How well do first-principles methods describe Dy4NiCd (F-43m)?

Lattice constant a. Calculations give 13.46 Å with PBE. Experiment gives 13.432 Å (Guinier powder X-ray diffraction).